DFT results

compound, symmetry, system, method, volume [Å³ per atom], experiment
SnReS4, "R3m, No. 160", -, DFT-LDA, 18.8, -
K2ThCu2S4, C2/m, +0.5% biaxial strain in the (100) plane, r2SCAN meta-GGA, 23.3, -
V3PtN, "Pmmm, No. 47", -, DFT (PBEsol), 11.7, -
Ti3NbCN3, "P4mm, No. 99", -, DFT (PBEsol), 9.8, -
SrPtSn, "P4/nmm, No. 129", -, HSE06 hybrid DFT, 27.2, SrPtSn (Pnma): volume = 23.97 Å³/atom (diffraction)
AlVO4, F-43m, -, DFT-LDA, 20.5, -
Sc4AsS4, I4/m, -, HISS+SOC, 20.0, -
scheelite-type ZrGeO4, -, -, DFT-LDA, 10.1, volume = 10.41 Å³/atom (diffraction)
Mg3CdS4, "R-3m, No. 166", -, PET-MAD-S 1.6 (machine-learned potential), 18.3, -
γ-TiAl, P4/mmm, -, EAM (force field), 17.4, -
ScInSe2, "P6_3/mmc, No. 194", under biaxial strain of +2% in the (0001) plane, r2SCAN-L, 26.2, -
Sr2RhGaN, "P4/mmm, No. 123", -, optPBE-vdW, 22.7, -
TiV2Mo, "Fm-3m, No. 225", -, optB88-vdW, 14.6, -
WO2, Fm-3m, +0.5% biaxial strain in the (001) plane, MS-B86bl, 10.0, unstrained WO2 (P21/c): volume = 11.09 Å³/atom (diffraction)
Ga5Sb3Te3, "Pmm2, No. 25", -, r2SCAN meta-GGA, 30.6, -
Cs2TaSBr5, "I4mm, No. 107", -, r2SCAN meta-GGA, 35.2, -
NiGe, "P4/nmm, No. 129", under biaxial strain of -3% in the (110) plane, PET-MAD-S 1.6 (machine-learned potential), 12.5, unstrained NiGe (Pnma): volume = 13.40 Å³/atom (diffraction)
C40 CrSi2, P6222, at 10 GPa, DFT (PBEsol), 11.1, CrSi2 (P6422) at ambient pressure: volume = 12.02 Å³/atom (diffraction)
CsYS2, "R-3m, No. 166", -, OFR2, 28.1, -
Fr2CdH4, "I4/mmm, No. 139", -, HISS, 21.4, -
Mg3Au2Cu, "Cmmm, No. 65", -, AM05, 16.6, -
VNi5, P4/mmm, -, MACE-MPA-0 (machine-learned potential), 11.2, -
cubic perovskite BaMoO3, Pm-3m, -1% uniaxial strain along [001], WC, 12.9, -
CaLaAsS, "R3m, No. 160", -, DFT-LDA, 25.1, -